Calculations on AuCu$_{3}$O$_{2}$ (R$\bar{3}$m) with GW (G0W0 from PBE) yield a calculated smallest direct gap of 0.895 eV.

With r2SCAN, we obtain for InGaN$_{2}$ (P3m1) a volume of 14 Å^3/atom.

With revTPSS, we obtain for LuCoC$_{2}$ (Amm2) a mean density of states in a window of roughly ±0.2 eV centred on E$_{F}$ of 0.396 states/eV per atom and an average electron speed at the Fermi level of 2.544 10⁵ m/s.

Calculations on Ta$_{2}$Cr$_{3}$NbC$_{6}$ (Pmmm) with LDA yield a calculated E$_{g}$ of 0.0 eV.

Calculations on RuCoAl$_{2}$ (P4/mmm) (+6.75% shear strain between [110] and [001]) with r2SCAN (remark: without LO-TO splitting) yield a highest Γ-point phonon frequency of 404 cm⁻¹.

Calculations on W$_{6}$PtAl (Pm$\bar{3}$) with PET-OMat-S (machine-learned potential) yield a volume of 16 Å^3/atom.

With TPSS, we obtain for ScSr$_{2}$VO$_{6}$ (P4/mmm) (remark: doubtful: it includes the strain energy of another functional's geometry) a formation energy per atom of -2.9 eV/atom.

With LDA, we obtain for RuNbO$_{4}$ (Cmmm) (+2.4% uniaxial strain along [100]) a longest Ru–neighbour distance in the first coordination sphere of 1.992 Å and an average lateral strain of -0.580 %.

With r2SCAN, we obtain for Ga$_{6}$AlAs$_{3}$Sb$_{4}$ (R3m) (remark: doubtful: it includes the strain energy of another functional's geometry) a formation energy per atom of -0.3 eV/atom.

With PBEsol, we obtain for Hf$_{4}$CN$_{2}$ (Cmme) (+1.6% biaxial strain in the (001) plane) an a of 6.492 Å, a unit cell dimension b of 9.239 Å, a lattice parameter c of 6.304 Å, a density of 13.25 g/cm^3, a mean NN distance of 2.231 Å and a shortest C–neighbor distance in the first coordination shell of 2.262 Å.

Calculations on SrHfO$_{2}$ (R3m) with PBEsol (remark: doubtful) yield an electron effective mass of 0.90 m_0.

Calculations on a sheet of AlI$_{3}$ (+2% biaxial strain in its plane) with HSE06 yield an ionization potential (IP) of 7.0 eV.

With PBEsol, we obtain for LiAg$_{2}$F$_{6}$ (P321) a mean density of states in a window of roughly ±0.2 eV centred on E$_{F}$ of 0.450 states/eV per atom.

Experimentally, Rh (Fm-3m) has a shear modulus of 154.2 GPa (single crystal, Voigt average of elastic constants measured at room temperature), a Young's modulus of 386 GPa (293 K, 99% purity), a C11 of 412.6 GPa (single crystal, 300 K) and a C12 of 193.5 GPa (single crystal, 300 K). Calculations on face-centered cubic Rh with PBE yield a mean density of states in a window of roughly ±0.2 eV centred on E$_{F}$ of 1.374 states/eV per atom, an average electron speed at the Fermi level of 5.885 10⁵ m/s, a polycrystalline shear modulus in the Voigt-Reuss-Hill approximation of 155.0 GPa, a VRH-averaged elastic modulus E of 387.8 GPa, a C11 of 416.3 GPa and a C12 of 180.9 GPa.

With PBEsol, we obtain for GaP (R$\bar{3}$m) (-1% biaxial strain in the (11-20) plane) a strain energy of 2.331 meV per atom and a mean in-plane stress σ$_{∥}$ (positive = tensile) of -1.868 GPa.

Calculations on Mo$_{2}$S$_{2}$SeTe (P3m1) with PBE+D3(BJ) yield an a of 3.261 Å, a lattice parameter c of 12.63 Å, a density of 6.601 g/cm^3, a mean NN distance of 2.500 Å, a shortest Mo–neighbor distance in the first coordination shell of 2.425 Å and a longest Mo–neighbour distance in the first coordination sphere of 2.697 Å.

Calculations on SnGeHfZrO$_{6}$ (R3m) with PBE yield a hole effective mass m$_{h}$* harmonically averaged over directions of 1.203 m_0.

Calculations on Ti$_{2}$WVO$_{8}$ (Cmmm) with r2SCAN (remark: not the ground state) yield a mean density of states in a window of roughly ±0.4 eV centred on E$_{F}$ of 0.330 states/eV per atom, an electron spin polarization in an energy window around E$_{F}$ of 58.97 % and a maximum spin magnetic moment on a single atom of 1.694 μB.

With PBE, we obtain for PbSrTi$_{2}$O$_{6}$ (P4/mmm) a hole effective mass m$_{h}$* harmonically averaged over directions of 0.510 m_0.

With PBE, we obtain for Sr2CrReO6 (Fm-3m) (remark: doubtful) a volume of 12 Å^3/atom.

With PBE, we obtain for TiMo$_{3}$N$_{4}$ (P$\bar{6}$m2) (+0.75% biaxial strain in the (0001) plane) an out-of-plane strain ε$_{⊥}$ for the (0001) orientation of -0.413 %.

Calculations on NbAl5 (P6322) with PET-OMat-S (machine-learned potential) yield a bulk modulus of 105 GPa.

Calculations on Mg$_{3}$CdZn$_{2}$Se$_{6}$ (P3m1) with PBE yield an electron effective mass of 0.13 m_0.

Calculations on AsS (Fm$\bar{3}$m) with LDA yield a mean density of states in a window of roughly ±0.2 eV centred on E$_{F}$ of 0.580 states/eV per atom.

Calculations on TaWSe$_{4}$ (P$\bar{6}$m2) with PBEsol (remark: doubtful: it includes the strain energy of another functional's geometry) yield a formation energy per atom of -0.6 eV/atom.

With PBE, we obtain for LaScO$_{3}$ (P3m1) a hole effective mass m$_{h}$* harmonically averaged over directions of 1.909 m_0.

Calculations on CaF$_{2}$ (Pmc2$_{1}$) with PW91 yield a ΔE relative to Pnma of 130.8 meV per atom.

Calculations on ZnAl$_{2}$O$_{4}$ (Pnma) with MACE-MPA-0 (machine-learned potential) yield a lowest zone-center optical phonon frequency (negative if imaginary) of -81.71 cm⁻¹.

With LDA, we obtain for RuCoNiSi$_{6}$ (Imm2) a mean density of states in a window of roughly ±0.2 eV centred on E$_{F}$ of 0.338 states/eV per atom.

With vdW-DF-cx, we obtain for Sc$_{2}$AlSb$_{3}$ (P$\bar{6}$m2) a mean density of states in a window of roughly ±0.2 eV centred on E$_{F}$ of 0.294 states/eV per atom.

With PBEsol, we obtain for thortveitite-type Mg$_{2}$As$_{2}$O$_{7}$ (C2/m) (-2% biaxial strain in the (001) plane) a calculated E$_{g}$ of 2.9 eV.

Calculations on VTiSi (F-43m) with PBEsol (remark: doubtful: the cell is unstable against strain in DFT) yield a C11 of 79.70 GPa, a C12 of 113.1 GPa and a C44 of 2.60 GPa.